Calculated properties

Bi2O2Se [I4/mmm, No. 139], +0.75% uniaxial deformation along [001] by GGA-PBE => V/N 19 Å³ per atom [experiment: unstrained Bi2O2Se (I4/mmm): volume = 18.49 Å³/atom (diffraction)]
NbTaSi2 [R-3m, No. 166], pressurized to 12 GPa by SevenNet-0 (machine-learned potential) => V/N 16 Å³ per atom